Simulation summary

At the PET-OMAD-S (machine-learned potential) level, Ag$_{2}$GaAlSe$_{4}$ (space group I$\bar{4}$) shows a C44 of 13.73 GPa. When KTa0.5Nb0.5O3 (alloy) is measured, the band gap is 3.6 eV. At the DFT (PBE) level, K$_{2}$TaNbO$_{6}$ (space group Pmm2) (superlattice, 2/2 stacking) shows a calculated E$_{gap}$ of 2.1 eV. At the r²SCAN+D3(BJ) level, a freestanding sheet of tin(IV) oxide (SnO$_{2}$) (bilayer, 0° twist, O atop O) shows a calculated E$_{gap}$ of 2.9 eV. In experiments on PbS0.5Se0.5 (alloy, Fm-3m), the band gap is 0.33 eV (300 K). At the TASK level, ordered PbS$_{0.5}$Se$_{0.5}$ (space group P3m1) shows a calculated E$_{gap}$ of 0.7 eV. At the r2SCAN meta-GGA level, ordered SnTe$_{0.5}$Se$_{0.5}$ (space group P4/mmm) (remark: doubtful: it includes the strain energy of another functional's geometry) shows an enthalpy of formation of -0.3 eV per atom. At the DFT (PBE) level, FePt$_{2}$Ni (space group P4/mmm) shows a N(E) within ~0.4 eV of E$_{F}$ of 0.927 states/eV per atom, a degree of spin polarisation around E$_{F}$ of -48.13 % and a maximum local spin moment of 3.178 μB. According to DFT-LDA, a freestanding sheet of platinum(IV) selenide (PtSe$_{2}$) (double layer, interlayer rotation 180°, Se–Se eclipsed across the interface) has a binding energy per unit area between the two layers of 0.086 J/m². At the SCAN level, GaSbAl$_{2}$N$_{2}$As$_{2}$ (space group P3m1) (superlattice, 1/1 stacking) shows a N(E) within ~0.4 eV of E$_{F}$ of 0.119 states/eV per atom. Experimentally, GaAs0.5P0.5 (alloy, F-43m) has a band gap of 2.05 eV. According to PBEsol0, CuAu-ordered GaAs$_{0.5}$P$_{0.5}$ (superlattice, 1/1 stacking) has a calculated E$_{gap}$ of 2.1 eV. At the HSE06@PBE level, a freestanding sheet of WSeTe (180°-twisted bilayer, Te-on-Se stacking) shows a calculated direct gap E$_{g}$,dir of 1.545 eV. According to r2SCAN meta-GGA, a freestanding sheet of yttrium monochloride (YCl) has an E$_{vac}$ − E$_{F}$ of 4.8 eV. According to DFT (PBEsol), ordered NiSe$_{0.5}$S$_{0.5}$ (space group R3m) (superlattice, 2/2 stacking) has a cell volume per atom of 14 Å³/atom. At the DFT (PBE) level, rock-salt BaSe (space group Fm-3m) shows an electron band mass of 0.41 m_0. At the DFT (PBE) level, magnesium metasilicate (MgSiO$_{3}$) (space group C2/m) shows an average distance between Mg and its 6 nearest neighbours of 2.137 Å. In experiments on CdSO4 (Pmn21), the volume is 12.12 Å³/atom (diffraction). According to DFT (PBE), orthorhombic cadmium(II) sulfate (space group Cmcm) has a cell volume per atom of 14 Å³/atom. At the PET-MAD-S 1.6 (machine-learned potential) level, ordered Sn$_{0.5}$Ge$_{0.5}$C (space group P$\bar{4}$m2) shows a cell volume per atom of 14 Å³/atom. According to DFT (PBE), Cu6PdRhN2 (space group P4/mmm) (1 + 1 superlattice) has a cell volume per atom of 12 Å³/atom. According to r2SCAN meta-GGA, ZnSnSbAs (space group I2$_{1}$2$_{1}$2$_{1}$) (superlattice, 1/1 stacking) has a calculated density of 5.572 g/cm^3, a mean nearest-neighbour distance of 2.570 Å, an a of 6.084 Å, a lattice constant b of 6.093 Å, a length of lattice vector c of 12.24 Å and an average distance between Sb and its 4 nearest neighbours of 2.712 Å. At the PBE+D3(BJ) level, a freestanding sheet of diantimony triselenide (Sb$_{2}$Se$_{3}$) (double layer, interlayer rotation 180°, Se–Se eclipsed across the interface) shows an a of 4.001 Å, a mean nearest-neighbour distance of 2.830 Å, a geometric thickness (center to center of the outermost atoms) of 17.31 Å and a center-to-center interlayer distance of 10.41 Å. According to DFT (PBE), MgScAu$_{6}$ (space group P$\bar{6}$m2) (superlattice, 1/1 stacking) has a cell volume per atom of 18 Å³/atom. According to DFT (PBE), BaSrZrSnO6 (space group Pmmm) (1 + 1 superlattice) (remark: doubtful) has a reciprocal of the direction-averaged inverse hole effective mass of 1.183 m_0. According to r2SCAN meta-GGA, ThNBr (space group P4/nmm) (remark: doubtful) has a reciprocal of the direction-averaged inverse hole effective mass of 1.034 m_0. At the DFT-LDA level, a freestanding sheet of vanadium(IV) sulfide (VS$_{2}$) (180°-twisted bilayer, S-on-V stacking) shows a N(E) within ~0.2 eV of E$_{F}$ of 0.959 states/eV per atom, a maximum local spin moment of 0.000 μB and a degree of spin polarisation around E$_{F}$ of -8.46 %. At the DFT (PBE) level, Hf$_{4}$CN (space group P$\bar{4}$2$_{1}$m) (superlattice, 2/2 stacking) shows a cell volume per atom of 16 Å³/atom. According to r2SCAN meta-GGA, rock-salt CsCl (space group Fm-3m) (remark: doubtful) has a reciprocal of the direction-averaged inverse hole effective mass of 2.155 m_0. At the DFT (PBEsol) level, Y$_{2}$TaNbO$_{8}$ (space group P2) (superlattice, 1/1 stacking) shows an electron band mass of 2.99 m_0. At the MS2 level, a freestanding sheet of HfSTe (180°-twisted bilayer, Te-on-S stacking) (remark: doubtful) shows an E$_{vac}$ − E$_{F}$ of 4.9 eV. At the PBE+D3(BJ) level, HfZrSe$_{2}$Te$_{2}$ (space group Pm) shows a N(E) within ~0.4 eV of E$_{F}$ of 0.238 states/eV per atom. At the r2SCAN meta-GGA level, a freestanding sheet of BiAsSe$_{2}$Te (remark: doubtful) shows a CBM depth below vacuum of 4.9 eV. At the r²SCAN+D3(BJ) level, calcium subnitride (Ca$_{2}$N) (space group R$\bar{3}$m) (remark: doubtful: it includes the strain energy of another functional's geometry) shows an enthalpy of formation of -0.9 eV per atom. At the SevenNet-l3i5 (machine-learned potential) level, SnSiGe (space group Pmna) (superlattice, 2/2 stacking) shows a cell volume per atom of 26 Å³/atom. According to PBE+D3, a freestanding sheet of ordered In$_{0.5}$Ga$_{0.5}$S (parallel-stacked bilayer with S in the hollow position) (remark: doubtful) has a CBM depth below vacuum of 4.3 eV.